Calculated properties

Calculations on the (110) surface of Pd5Ge (C2/m) (4.4 Å film) with DFT (PBEsol) yield a surface energy σ of 1.6 J m⁻².
With HSE12s, we obtain for YZnRhGe2 (I-4m2, no. 119) a N(E) within ~0.2 eV of EF of 0.292 states/eV per atom.
Calculations on the point defect S_{Se} (site 1 of 7) in Cd5Zn2Se7 (Cm, no. 8) (on 1 of 21 sublattice sites) with HISS yield a calculated largest energy gap near the Fermi level of 2.024 eV and a calculated energy separation between the highest filled and lowest empty states of 2.024 eV.
Calculations on the (11-20) surface of In2S3 (R-3c) (13.1 Å film) with optPBE-vdW yield a calculated band gap of 0.3 eV. In the lab, bulk In2S3 (beta, tetragonal, I41/amd) shows a band gap of 2.0 eV (single crystal, optical absorption).